Computed values

[EAM (force field)] NiCo3Fe4 (P4/mmm, tetragonal): average volume per atom = 11.4 A^3/atom
[DFT-PBEsol] ordered Zn0.5Cd0.5Se0.5Te0.5 (Pmm2, orthorhombic), +2% uniaxial strain along [010]: average volume per atom = 28.0 A^3/atom
[MACE-MPA-0 (machine-learned potential)] GaInNSb (R3m, rhombohedral), +0.8% biaxial strain in the (0001) plane: average volume per atom = 22.5 A^3/atom
[DFT-PBEsol] NbC (niobium monocarbide) (F-43m, cubic), -0.75% uniaxial strain along [111]: average volume per atom = 13.8 A^3/atom [experiment: unstrained NbC (Fm-3m): volume 11.16 Å³/atom (diffraction)]
[GFN1-xTB (tight binding)] AlB5N6 (Amm2, orthorhombic) (remark: doubtful: it relaxed to a cell whose proportions differ from the given one's by over 8%): average volume per atom = 11.0 A^3/atom
[DFT-r2SCAN] ordered PbHf0.5Ti0.5O3 (Amm2, orthorhombic): average volume per atom = 13.3 A^3/atom
[PET-MAD-S 1.6+D3(BJ) (machine-learned potential)] HfSn4S8Se2 (P3m1): average volume per atom = 23.5 A^3/atom
[PET-OMat-S (machine-learned potential)] YSc5N6 (C2/m, monoclinic), +3% uniaxial strain along [100]: average volume per atom = 12.3 A^3/atom
[PET-OMAD-S (machine-learned potential)] orthorhombic nickel germanide, +0.8% biaxial strain in the (001) plane: average volume per atom = 13.2 A^3/atom [experiment: unstrained NiGe (Pnma): volume 13.40 Å³/atom (diffraction)]
[PET-MAD-S 1.6 (machine-learned potential)] WAs (I41md, tetragonal): average volume per atom = 16.2 A^3/atom
[SevenNet-l3i5 (machine-learned potential)] rock-salt lead(II) telluride, at 6 GPa: average volume per atom = 31.5 A^3/atom [experiment: PbTe (Fm-3m) at ambient pressure: volume 29.18 Å³/atom (diffraction)]
[MACE-MPA-0+D3(BJ) (machine-learned potential)] ordered Ba0.5Sr0.5Hf0.5Zr0.5O3 (P2/m, monoclinic), at 8 GPa: average volume per atom = 13.8 A^3/atom
[PET-MAD-S 1.6 (machine-learned potential)] MnBe2 (P63/mmc, hexagonal): average volume per atom = 8.1 A^3/atom
[rigid-ion Morse (force field)] tetragonal BTO (P4mm, tetragonal), -0.5% uniaxial strain along [001] (remark: doubtful): average volume per atom = 12.8 A^3/atom [experiment: unstrained BaTiO3 (P4mm): volume 12.86 Å³/atom (diffraction)]
[PET-OMAD-S (machine-learned potential)] InGa4Sb3As2 (R3m): average volume per atom = 27.3 A^3/atom
[PET-OMat-S (machine-learned potential)] C38-type manganese aluminum germanide, -2% uniaxial strain along [001]: average volume per atom = 14.7 A^3/atom [experiment: unstrained MnAlGe (P4/nmm): volume 15.15 Å³/atom (diffraction)]
[SevenNet-l3i5 (machine-learned potential)] Pb2FeNbO6 (P4/mmm): average volume per atom = 13.3 A^3/atom
[PET-OMat-S (machine-learned potential)] TaP (tantalum phosphide) (P-6m2, hexagonal), at 2.5 GPa: average volume per atom = 15.7 A^3/atom
[DFT-PBEsol] MoTaN (P4/nmm, tetragonal): average volume per atom = 12.2 A^3/atom [experiment: volume 12.34 Å³/atom (diffraction)]
[MACE-MPA-0 (machine-learned potential)] ordered ZrNiGe0.5Si0.5 (Pmn21, orthorhombic): average volume per atom = 15.5 A^3/atom
[DFT-PBEsol] CuScO2 (P-6m2), at 7.5 GPa: average volume per atom = 11.5 A^3/atom [experiment: CuScO2 (P63/mmc) at ambient pressure: volume 12.78 Å³/atom (200 K, diffraction)]
[CHGNet 0.3.0 (machine-learned potential)] ordered Si0.5Ge0.5 (Cm, monoclinic), +2.4% uniaxial strain along [010]: average volume per atom = 22.2 A^3/atom
[PW91] CuBa2S3 (P-6, hexagonal): average volume per atom = 35.3 A^3/atom
[DFT-PBE] Si2CO6 (C222, orthorhombic): average volume per atom = 11.9 A^3/atom